Simulation summary

LaRu2Si2N (I4/mmm), -3% uniaxial strain along [110] by HSE12s → mean atomic volume 15.5 Å3/atom
1T-VSe2 (P-3m1), +2% uniaxial strain along [0001] by rVV10 (remark: without LO-TO splitting) → top zone-centre optical mode 311 cm^-1
rhombohedral Al4C3 (R-3m), +1.8% shear strain between [0001] and [11-20] by DFT (r2SCAN) → theoretical energy band gap 1.67 eV; vs observed: unstrained Al4C3 (R-3m): band gap = 3.0 eV (approximate value)
Au5 In1 P1 (P4/mmm) by r2SCAN+rVV10 → mean atomic volume 18.2 Å3/atom
Ba2AlNbO6 (barium aluminum niobate) (Fm-3m), at 1.5 GPa by DFT (r2SCAN) → a 7.954 Å, density ρ 6.476 g/cc, ⟨d_NN⟩ 2.141 Å, distance from aluminum to the closest atom in its first coordination shell 1.967 Å, d_max from Al to its first coordination shell 1.967 Å, dilatation ΔV/V -0.831 %
Al2 As1 In3 Sb4 (R3m), +2% biaxial strain in the (10-10) plane, other dimensions held by DFT (r2SCAN) (remark: without LO-TO splitting) → top zone-centre optical mode 335 cm^-1
Pd3 Sn1 (I4/mmm) by DFT-PBEsol → mean atomic volume 15.7 Å3/atom; vs observed: Pd3 Sn1 (Pm-3m): volume = 15.71 Å³/atom (diffraction)
Hg1 P2 (Pna21) by hybrid DFT (HSE06) → theoretical energy band gap 1.93 eV
Ag1 Ba2 Si1 (R3m) by hybrid DFT (HSE06) → formation energy per atom -0.34 eV/atom
Cl1 I5 In2 K1 Y1 (P1) by r2SCAN+SOC (remark: doubtful: it includes the strain energy of another functional's geometry) → formation energy per atom -1.42 eV/atom
brookite (titanium dioxide), +1.6% uniaxial strain along [001] by DFT (r2SCAN) (remark: without LO-TO splitting) → top zone-centre optical mode 849 cm^-1; vs observed: unstrained TiO2 (rutile, P42/mnm): highest zone-centre phonon = 826 cm⁻¹ (Raman-active B2g mode)
Cl4 K2 Se1 (I4/mmm) by PBE0 → theoretical energy band gap 4.19 eV
K2 Li4 P1 Sb1 (Pmm2) by DFT-PBEsol → electron band mass 0.27 m₀
As1 Ba1 Co1 O6 (P312), on the lattice of BaRhAsO6 by PBEsol+SOC → magnetization M 0.22 Bohr magnetons per atom
O6 Se1 Te1 (Pnn2) by MACE-MPA-0 (machine-learned potential) → polycrystalline transverse sound velocity 2.867 km/s, Debye temperature from elastic wave velocities 409.7 K
Zn4Se3Te (Cm) by DFT (r2SCAN) (remark: without LO-TO splitting) → top zone-centre optical mode 212 cm^-1
Co2NiAl (P4/mmm), at 12 GPa by DFT-PBEsol (remark: without LO-TO splitting) → top zone-centre optical mode 393 cm^-1
As1 La2 S1 (P4/mmm) by AM05 → mean atomic volume 26.9 Å3/atom
Cu2 La1 P2 (I4/mmm) by WC → density of states N(E) averaged over approximately E_F ± 0.2 eV 0.328 states/eV per atom
In2 La5 N2 Sc1 (I4/mmm) by hybrid DFT (HSE06) (remark: doubtful: the cell and its end members may not have kept one structure) → energy relative to the composition-weighted average of Sc3InN and La3InN in their Pm-3m forms 37.90 meV/atom
Al3 In1 P4 (R3m), on the lattice of InAl3As4 by r2SCAN+rVV10 → theoretical energy band gap 1.71 eV
Pb4SnSe2Te3 (R3m) by PET-OMAD-S (machine-learned potential) → lowest optical phonon frequency at Γ (imaginary shown as negative) 31.62 cm^-1
Al1 Fe1 Mn1 Mo1 (P4mm) by MS1 → density of states N(E) averaged over approximately E_F ± 0.2 eV 0.378 states/eV per atom, mean Fermi velocity ⟨v_F⟩ 2.834 10⁵ m/s
Hf1 N4 Ti3 (Pm-3m) by DFT-PBEsol → mean atomic volume 9.9 Å3/atom